Simulation summary

Calculations on Zr2CuPdAl2 [C2/m] with SevenNet-0 (machine-learned potential) yield a G_VRH of 29.19 GPa, a Hill-averaged Young's modulus of 81.26 GPa, a Poisson's ratio (Voigt–Reuss–Hill average) of 0.392, a longitudinal wave velocity of the polycrystalline aggregate of 4.971 km/s, a transverse sound velocity v_t of the polycrystalline aggregate of 2.097 km/s and a θ_D^el of 274.9 K.
Calculations on Cd2Zn2STeSe2 [Amm2, #38] with Stillinger-Weber (force field) yield a G_VRH of 31.59 GPa, a Hill-averaged Young's modulus of 81.43 GPa, a maximum phonon frequency at Γ (simulation cell) of 405.1 cm^-1, a formation energy referenced to the Amm2 phases of Cd2Zn2STe3 and Cd2Zn2SSe3 of 15.43 meV per atom, a Poisson's ratio (Voigt–Reuss–Hill average) of 0.289 and a longitudinal wave velocity of the polycrystalline aggregate of 4.436 km/s.
Calculations on Hf3ScN [Cmcm] with PET-OMAD-S (machine-learned potential) yield a G_VRH of 58.90 GPa, a Hill-averaged Young's modulus of 149.0 GPa, a maximum phonon frequency at Γ (simulation cell) of 558.6 cm^-1, a Poisson's ratio (Voigt–Reuss–Hill average) of 0.265, a longitudinal wave velocity of the polycrystalline aggregate of 4.083 km/s and a transverse sound velocity v_t of the polycrystalline aggregate of 2.309 km/s.
Calculations on PbSi3CGe3 [Pmm2, #25] with PET-MAD-S 1.6 (machine-learned potential) yield a G_VRH of 47.96 GPa, a Hill-averaged Young's modulus of 120.4 GPa, a Poisson's ratio (Voigt–Reuss–Hill average) of 0.256, a longitudinal wave velocity of the polycrystalline aggregate of 5.244 km/s, a transverse sound velocity v_t of the polycrystalline aggregate of 3.005 km/s and a θ_D^el of 363.9 K.
Calculations on Co4HfNbSi4 [Cmmm, #65] with PET-OMat-S (machine-learned potential) yield a G_VRH of 97.61 GPa, a Hill-averaged Young's modulus of 250.4 GPa, a maximum phonon frequency at Γ (simulation cell) of 516.3 cm^-1, a formation energy referenced to the I4/mmm phases of Co2HfSi2 and Co2NbSi2 of -1.397 meV per atom, a Poisson's ratio (Voigt–Reuss–Hill average) of 0.283 and a longitudinal wave velocity of the polycrystalline aggregate of 6.412 km/s.
Calculations on ScAg2Si2 [I4/mmm] with SevenNet-l3i5 (machine-learned potential) yield a G_VRH of 19.81 GPa, a Hill-averaged Young's modulus of 55.80 GPa, an elastic stiffness constant C11 of 114.5 GPa, an elastic stiffness constant C12 of 97.57 GPa, an elastic stiffness constant C13 of 85.73 GPa and an elastic stiffness constant C33 of 149.5 GPa.
With DFT (PBEsol), we obtain for Sr2YAgF8 [I4/mmm, #139] a G_VRH of 28.89 GPa, a Hill-averaged Young's modulus of 77.12 GPa, an elastic stiffness constant C11 of 117.0 GPa, an elastic stiffness constant C12 of 59.61 GPa and an elastic stiffness constant C13 of 52.26 GPa.
With DFT (PBEsol), we obtain for LiLa2RuO6 [C2/m, #12] (remark: not the ground state) a G_VRH of 44.01 GPa, a Hill-averaged Young's modulus of 117.2 GPa, a maximum local spin moment of 1.603 μ_B, a Poisson's ratio (Voigt–Reuss–Hill average) of 0.332, a longitudinal wave velocity of the polycrystalline aggregate of 5.085 km/s and a transverse sound velocity v_t of the polycrystalline aggregate of 2.551 km/s. In experiments on LiLa2RuO6 (P21/c), the ordered moment is 2.2 μB (for Ru, give or take 0.2, by neutron diffraction).
With PET-MAD-S 1.6+D3(BJ) (machine-learned potential), we obtain for Ba2CN2Br2 [C2/m, #12] a G_VRH of 11.72 GPa, a Hill-averaged Young's modulus of 31.73 GPa, a Poisson's ratio (Voigt–Reuss–Hill average) of 0.353, a longitudinal wave velocity of the polycrystalline aggregate of 3.478 km/s, a transverse sound velocity v_t of the polycrystalline aggregate of 1.656 km/s and a θ_D^el of 186.4 K.
Calculations on Sr2Pb [Fm-3m, #225] with PET-OMAD-S (machine-learned potential) yield a G_VRH of 10.83 GPa, a Hill-averaged Young's modulus of 27.63 GPa, an elastic stiffness constant C11 of 40.65 GPa, an elastic stiffness constant C12 of 10.42 GPa, an elastic stiffness constant C44 of 8.65 GPa and a Poisson's ratio (Voigt–Reuss–Hill average) of 0.275.
Calculations on HfZrN [P3m1, #156] with PET-OMat-S (machine-learned potential) yield a G_VRH of 76.12 GPa, a Hill-averaged Young's modulus of 195.8 GPa, an elastic stiffness constant C11 of 300.8 GPa, an elastic stiffness constant C12 of 77.19 GPa, an elastic stiffness constant C13 of 76.80 GPa and an elastic stiffness constant C33 of 307.8 GPa.
Calculations on Ga3AlBAs5 [R3m] with DFT (PBEsol) yield a G_VRH of 45.54 GPa, a Hill-averaged Young's modulus of 114.0 GPa, an elastic stiffness constant C11 of 136.8 GPa, an elastic stiffness constant C12 of 46.38 GPa, an elastic stiffness constant C13 of 38.63 GPa and an elastic stiffness constant C33 of 171.1 GPa.
Calculations on MgAg2SiSe4 [I-4, #82] with DFT (PBEsol) yield a G_VRH of 14.93 GPa, a Hill-averaged Young's modulus of 41.14 GPa, an elastic stiffness constant C11 of 69.95 GPa, an elastic stiffness constant C12 of 49.82 GPa and an elastic stiffness constant C13 of 49.70 GPa.
Calculations on Pd5AuCu2 [I4/mmm, #139] with EAM (force field) yield a G_VRH of 47.05 GPa, a Hill-averaged Young's modulus of 129.3 GPa, an elastic stiffness constant C11 of 247.5 GPa, an elastic stiffness constant C12 of 108.2 GPa, an elastic stiffness constant C13 of 153.9 GPa and an elastic stiffness constant C33 of 207.4 GPa.
With MACE-MPA-0+D3(BJ) (machine-learned potential), we obtain for As4Te4SeS [P2/m] a G_VRH of 8.22 GPa, a Hill-averaged Young's modulus of 22.20 GPa, a Poisson's ratio (Voigt–Reuss–Hill average) of 0.351, a longitudinal wave velocity of the polycrystalline aggregate of 2.489 km/s, a transverse sound velocity v_t of the polycrystalline aggregate of 1.193 km/s and a θ_D^el of 134.0 K.
Calculations on double perovskite strontium aluminum niobate with DFT (PBEsol) yield a G_VRH of 113.0 GPa, a Hill-averaged Young's modulus of 280.6 GPa, an elastic stiffness constant C11 of 319.7 GPa, an elastic stiffness constant C12 of 111.8 GPa and an elastic stiffness constant C44 of 119.4 GPa.
Calculations on YTeBr [P4/nmm, #129] with DFT (PBEsol) yield a G_VRH of 28.17 GPa, a Hill-averaged Young's modulus of 73.59 GPa, an elastic stiffness constant C11 of 86.96 GPa, an elastic stiffness constant C12 of 60.03 GPa and an elastic stiffness constant C13 of 37.10 GPa.
Calculations on Sc4AuGa3 [P4/mmm, #123] with PET-MAD-S 1.6 (machine-learned potential) yield a G_VRH of 28.52 GPa, a Hill-averaged Young's modulus of 76.45 GPa, an elastic stiffness constant C11 of 128.9 GPa, an elastic stiffness constant C12 of 38.45 GPa, an elastic stiffness constant C13 of 70.61 GPa and an elastic stiffness constant C33 of 102.5 GPa.
Calculations on Ba2O5I [C2, #5] with SevenNet-0 (machine-learned potential) yield a G_VRH of 12.43 GPa, a Hill-averaged Young's modulus of 33.89 GPa, a Poisson's ratio (Voigt–Reuss–Hill average) of 0.364, a longitudinal wave velocity of the polycrystalline aggregate of 3.549 km/s, a transverse sound velocity v_t of the polycrystalline aggregate of 1.643 km/s and a θ_D^el of 197.5 K.
With PET-MAD-S 1.6 (machine-learned potential), we obtain for SnSi5 [P3m1, #156] a G_VRH of 44.39 GPa, a Hill-averaged Young's modulus of 111.4 GPa, an elastic stiffness constant C11 of 138.8 GPa, an elastic stiffness constant C12 of 45.92 GPa, an elastic stiffness constant C13 of 38.19 GPa and an elastic stiffness constant C33 of 160.3 GPa.
Calculations on barium aluminum tantalate [Fm-3m, #225] with PET-OMat-S (machine-learned potential) yield a G_VRH of 89.63 GPa, a Hill-averaged Young's modulus of 227.1 GPa, an elastic stiffness constant C11 of 236.2 GPa, an elastic stiffness constant C12 of 125.2 GPa, an elastic stiffness constant C44 of 123.6 GPa and a maximum phonon frequency at Γ (simulation cell) of 747.2 cm^-1.
With PET-OMat-S (machine-learned potential), we obtain for MgZn3Sn4As8 [P1, #1] a G_VRH of 26.92 GPa, a Hill-averaged Young's modulus of 68.15 GPa, a Poisson's ratio (Voigt–Reuss–Hill average) of 0.266, a longitudinal wave velocity of the polycrystalline aggregate of 4.114 km/s, a transverse sound velocity v_t of the polycrystalline aggregate of 2.323 km/s and a θ_D^el of 256.6 K.
With DFT (PBEsol), we obtain for Sc2ZnGeO6 [R-3] a G_VRH of 64.96 GPa, a Hill-averaged Young's modulus of 170.7 GPa, an elastic stiffness constant C11 of 286.7 GPa, an elastic stiffness constant C12 of 153.0 GPa and an elastic stiffness constant C13 of 79.19 GPa.
Calculations on C3ClN [P21/m, #11] with rVV10 yield a G_VRH of 6.10 GPa, a Hill-averaged Young's modulus of 15.98 GPa and a Poisson's ratio (Voigt–Reuss–Hill average) of 0.309.
Calculations on ordered AgTe0.25S1.75 [P1, #1] with PET-OMat-S (machine-learned potential) yield a G_VRH of 9.04 GPa, a Hill-averaged Young's modulus of 23.68 GPa, a maximum phonon frequency at Γ (simulation cell) of 416.6 cm^-1, a Poisson's ratio (Voigt–Reuss–Hill average) of 0.309, a longitudinal wave velocity of the polycrystalline aggregate of 2.698 km/s and a transverse sound velocity v_t of the polycrystalline aggregate of 1.417 km/s.
With SevenNet-l3i5 (machine-learned potential), we obtain for FeZn5 [R32, #155] (remark: not the ground state) a G_VRH of 26.24 GPa, a Hill-averaged Young's modulus of 72.25 GPa, an elastic stiffness constant C11 of 129.4 GPa, an elastic stiffness constant C12 of 84.89 GPa, an elastic stiffness constant C13 of 76.66 GPa and an elastic stiffness constant C33 of 144.6 GPa.
With PET-OMAD-S (machine-learned potential), we obtain for W4Rh [I4/m, #87] a G_VRH of 96.21 GPa, a Hill-averaged Young's modulus of 260.4 GPa, an elastic stiffness constant C11 of 412.0 GPa, an elastic stiffness constant C12 of 201.8 GPa, an elastic stiffness constant C13 of 264.9 GPa and an elastic stiffness constant C33 of 380.8 GPa.
With PET-OMAD-S (machine-learned potential), we obtain for In3P2As [C222, #21] a G_VRH of 29.39 GPa, a Hill-averaged Young's modulus of 75.99 GPa, a Poisson's ratio (Voigt–Reuss–Hill average) of 0.293, an empirical Vickers hardness estimate of 4.438 GPa, a longitudinal wave velocity of the polycrystalline aggregate of 4.451 km/s and a transverse sound velocity v_t of the polycrystalline aggregate of 2.410 km/s.
Calculations on alpha′-digallium trisulfide [Cc, #9] with DFT (PBEsol) yield a G_VRH of 25.33 GPa, a Hill-averaged Young's modulus of 61.48 GPa, a Poisson's ratio (Voigt–Reuss–Hill average) of 0.214, a longitudinal wave velocity of the polycrystalline aggregate of 4.344 km/s, a transverse sound velocity v_t of the polycrystalline aggregate of 2.621 km/s and a θ_D^el of 311.6 K.
Calculations on Cu2ZnSiSe2Te2 [Fmm2] with PET-OMAD-S (machine-learned potential) yield a G_VRH of 25.21 GPa, a Hill-averaged Young's modulus of 66.61 GPa, a Poisson's ratio (Voigt–Reuss–Hill average) of 0.321, a longitudinal wave velocity of the polycrystalline aggregate of 4.125 km/s, a transverse sound velocity v_t of the polycrystalline aggregate of 2.117 km/s and a θ_D^el of 246.9 K.
With MACE-MPA-0 (machine-learned potential), we obtain for LaLuScAu3 [I4/mmm, #139] a G_VRH of 31.00 GPa, a Hill-averaged Young's modulus of 82.84 GPa, an elastic stiffness constant C11 of 129.8 GPa, an elastic stiffness constant C12 of 54.83 GPa, an elastic stiffness constant C13 of 62.81 GPa and an elastic stiffness constant C33 of 140.3 GPa.
With PET-MAD-S 1.6 (machine-learned potential), we obtain for SrAgIn2Ge [I4mm] a G_VRH of 23.92 GPa, a Hill-averaged Young's modulus of 62.45 GPa, an elastic stiffness constant C11 of 78.59 GPa, an elastic stiffness constant C12 of 37.13 GPa, an elastic stiffness constant C13 of 38.99 GPa and an elastic stiffness constant C33 of 95.83 GPa.